Computed values

compound & symmetry & system & measured & theory & remark & result \\
\hline
BN & - & sheet, +1% biaxial strain in its plane & - & rev-vdW-DF2 & - & electron affinity 1.7 eV \\
tetragonal CrTaN$_{2}$ & P4/mmm, tetragonal & opposite spins on successive (100) layers & - & DFT (PBE) & - & volume 10 Å³/atom \\
monoclinic GeSi$_{2}$O$_{6}$ & C2, monoclinic & ε_[001] = +1%, uniaxial & - & DFT-LDA & - & theoretical smallest direct gap 4.551 eV \\
monoclinic MgCd$_{2}$Zn$_{2}$O$_{5}$ & C2/m, monoclinic & ε_[100] = -1.5%, uniaxial & - & MACE-MPA-0 (machine-learned potential) & - & energy relative to the unstrained cell 1.192 meV/atom; uniaxial stress, positive in tension -2.230 GPa \\
orthorhombic SnGe & Pmma, orthorhombic & - & - & DFT (PBEsol) & doubtful & density of states within about 0.2 eV of the Fermi level 0.098 states/eV per atom \\
Cd2SSe & P4/mmm & +0.8% uniaxial strain along [001] & - & HSEsol & - & theoretical band gap 0.3 eV \\
NaRhO2 & Fd-3m & - & - & PET-OMat-S (machine-learned potential) & - & lowest optical phonon at the zone centre (negative if imaginary) 166.9 cm⁻¹ \\
tetrataenite (FeNi) & - & (001) in-plane biaxial strain of +1% & unstrained Fe0.5Ni0.5 (alloy, Fm-3m): saturation moment per atom 1.56 μB (single crystal, 300 K, disordered, volume magnetization) & LDA (VWN) & - & magnetic moment 1.6 μB/atom \\
BaSrHfZrO6 & P42/mmc & - & - & DFT-LDA & doubtful: it includes the strain energy of another functional's geometry & formation energy -3.8 eV/atom \\
orthorhombic Sr$_{4}$Fe$_{2}$In$_{2}$O$_{9}$ & Fmmm, orthorhombic & - & - & r2SCAN meta-GGA & - & largest spin moment on one atom 3.510 μB \\
tetragonal Si$_{2}$CO$_{2}$ & I$\bar{4}$m2, tetragonal & - & - & PBE+D3(BJ) & doubtful & hole mass (harmonic mean over directions) 1.006 m_e; shear modulus (Hill average) 58.83 GPa; Young's modulus (Hill average) 139.5 GPa; elastic constant C44 23.65 GPa; Poisson's ratio (Hill average) 0.186 \\
Sc2Ge2Te5 & P-3m1 & - & - & DFT-LDA & - & theoretical smallest direct gap 0.653 eV \\
tetragonal BaBiS$_{2}$F & P4/nmm, tetragonal & - & - & PBE+D3(BJ) & without LO-TO splitting & highest zone-center phonon 361 cm-1 \\
orthorhombic Mg$_{3}$HgSTe$_{3}$ & Pmm2, orthorhombic & - & - & DFT (PBEsol) & - & electron effective mass 0.15 m_e \\
trigonal Ge$_{2}$SbAlSe$_{5}$ & P3m1, trigonal & - & - & rev-vdW-DF2 & doubtful: the gap is so narrow that the bands may be inverted & hole mass (harmonic mean over directions) 0.654 m_e \\
W$_{2}$SeS$_{3}$ & - & 2D sheet & - & r²SCAN+rVV10 & doubtful: it includes the strain energy of another functional's geometry & formation energy -0.8 eV/atom \\
orthorhombic CsRbFeO$_{2}$ & P2$_{1}$2$_{1}$2$_{1}$, orthorhombic & - & - & PBE+U & - & volume 28 Å³/atom \\
orthorhombic ZrTiSi$_{4}$ & F222, orthorhombic & at 2.5 GPa & - & vdW-DF2 & - & volume 16 Å³/atom \\
trigonal HfMoN$_{2}$ & P$\bar{3}$m1, trigonal & (10$\bar{1}$0) in-plane biaxial strain of +1.6% & - & DFT (PBE) & doubtful: the k-mesh, or the interpolation on it, may be too coarse & density of states within about 0.2 eV of the Fermi level 0.277 states/eV per atom; mean Fermi velocity 3.299 10⁵ m/s \\
orthorhombic AlBN$_{2}$ & Pmc2$_{1}$, orthorhombic & +3% [100] uniaxial strain, lateral dimensions fixed & - & GW (G₀W₀@PBE) & - & theoretical smallest direct gap 5.941 eV \\
hexagonal Rb$_{4}$CuSbBr$_{3}$ & P$\bar{6}$m2, hexagonal & - & - & DFT (PBE) & - & formation energy -1.1 eV/atom \\
rhombohedral Li$_{7}$SbO$_{6}$ & R3, rhombohedral & - & volume 9.05 Å³/atom (diffraction) & PET-OMat-S (machine-learned potential) & - & volume 10 Å³/atom \\
tetragonal Ca$_{2}$MnO$_{4}$ & I4$_{1}$/acd, tetragonal & - & - & PBE+U & - & volume 12 Å³/atom \\
YIn4N5 & I4/m & - & - & DFT (PBEsol) & - & hole mass (harmonic mean over directions) 0.555 m_e \\